Simulation summary

According to hybrid DFT (HSE06), ZrSrO₃ in #62 has a theoretical band gap of 5.34 eV.

At the r2SCAN+U level, Sr₂VO₉P₂ in #9 shows a theoretical band gap of 1.41 eV.

According to an optimally tuned hybrid with spin-orbit coupling, ordered MgTe₀.₇₅Se₀.₂₅ in #31 has a theoretical band gap of 3.93 eV.

At the hybrid DFT (HSE06) level, KBa4Bi3O in I4/mcm shows a theoretical band gap of 1.31 eV.

At the an optimally tuned hybrid with spin-orbit coupling level, sulvanite-type Cu3VTe4 in P-43m shows a theoretical band gap of 1.08 eV.

At the r2SCAN+U level, VNaRb₂OF₅ in #107 shows a theoretical band gap of 2.34 eV.

At the hybrid DFT (HSE06) level, PrAl₃B₄O₁₂ in #155 (remark: 4f levels left out) shows a theoretical band gap of 7.06 eV.

According to HSE06+D3, Ga₂ZnGeN₄ in #121 has a theoretical band gap of 3.16 eV. Experiment gives Ga2ZnGeN4 (alloy, P63mc) a band gap of 3.02 eV.

At the DFT (r2SCAN) level, WSrN₃ in #1 shows a theoretical band gap of 1.34 eV.

According to HSE06+D3, HfTeSe₄ in #10 has a theoretical band gap of 1.04 eV.

According to DFT (r2SCAN), Re₂Sc₅C₇ in #65 has a theoretical band gap of 0.00 eV.

According to hybrid DFT (HSE06), Sm₂O₂CN₂ in #164 (remark: 4f levels left out) has a theoretical band gap of 5.05 eV.

At the hybrid DFT (HSE06) level, ordered In₀.₅Al₀.₅N in #156 shows a theoretical band gap of 2.16 eV. In the lab, In0.5Al0.5N (alloy, wurtzite, P63mc) shows an optical gap of 2.56 eV (film, sputtered on sapphire, degenerate n-type 10^20-10^21 cm-3, Burstein-Moss shifted).

At the HSE06+D3 level, ScSbS₃ in #62 shows a theoretical band gap of 2.03 eV.

At the hybrid DFT (HSE06) level, ZnBaSbF in #129 (remark: without spin-orbit coupling) shows a theoretical band gap of 0.11 eV.

At the DFT (r2SCAN) level, ordered CdSe₀.₅S₀.₅ in #160 shows a theoretical band gap of 1.14 eV.

At the DD-r2SCANH with spin-orbit coupling level, zinc-blende Ge₀.₅Si₀.₅ in #216 shows a theoretical band gap of 1.03 eV. Experimentally, Ge0.5Si0.5 (alloy, amorphous) has an optical gap of 1.43 eV (film, hydrogenated a-Si,Ge:H, about 50 at.% Ge, magnetron sputtered, Tauc plot).

According to hybrid DFT (HSE06), Rb₂Sb₄O₁₁ in #12 has a theoretical band gap of 3.94 eV.

At the hybrid DFT (HSE06) level, ZnCu₂SiTe₃S in #8 shows a theoretical band gap of 1.20 eV.

According to r2SCAN+U+rVV10, CoSbP₂O₈ in #2 has a theoretical band gap of 2.29 eV.

At the DFT (r2SCAN) level, In₂PbK₂O₆ in #12 shows a theoretical band gap of 2.19 eV.

According to DD-r2SCANH, BeP₂ in #15 has a theoretical band gap of 1.60 eV.

According to PBE0, Hf₂Ba₃O₇ in #139 has a theoretical band gap of 5.94 eV.

According to DD-RSH-CAM with spin-orbit coupling, Hg₂GeSe₄ in #82 has a theoretical band gap of 1.31 eV. As measured, it has a band gap of 1.17 eV (low-temperature tetragonal).